## CsScSeTe (R3m)
DFT (LDA) results
conduction-band effective mass: 0.55 m_0

## Sn2Bi2STe4 (R3m), lattice parameters set to Ge2Bi2STe4 values
mBEEF results
computed energy band gap: 0.00 eV

## Ag3AuSe2 (R32)
DFT (r2SCAN) results
volume: 25.7 Å³/atom
measured: Ag3AuSe2 (I4132): volume = 20.62 Å³/atom (diffraction)

## cinnabar cadmium telluride (P3_121), (10-10) in-plane biaxial strain of +2.4%
DFT (PBEsol) results
remark: without LO-TO splitting
highest Γ-point phonon frequency: 157 1/cm
measured: unstrained CdTe (F-43m): highest zone-centre phonon = 141 cm⁻¹ (Raman scattering)

## Sc4Nb3VSi4 (I-42m)
MACE-MPA-0 (machine-learned potential) results
remark: doubtful: the cell and its end members may not have kept one structure
ΔE_mix vs. P4/nmm ScNbSi and P4/nmm ScVSi: -2.489 meV atom⁻¹

## Ni2AuZn3 (P4/mmm)
MACE-MPA-0 (machine-learned potential) results
remark: doubtful: it relaxed to a cell whose proportions differ from the given one's by over 8%
G_VRH: 34.85 GPa
VRH Young's modulus: 95.81 GPa
stiffness matrix element C11: 158.9 GPa
stiffness matrix element C12: 99.80 GPa
stiffness matrix element C13: 122.2 GPa
stiffness matrix element C33: 138.1 GPa

## TiNbGaAl (Pmmm)
PBEsol+DMFT results
computed energy band gap: 0.00 eV

## LuCoSi (P4/nmm)
DFT (PBEsol) results
ΔEf: -0.81 eV atom⁻¹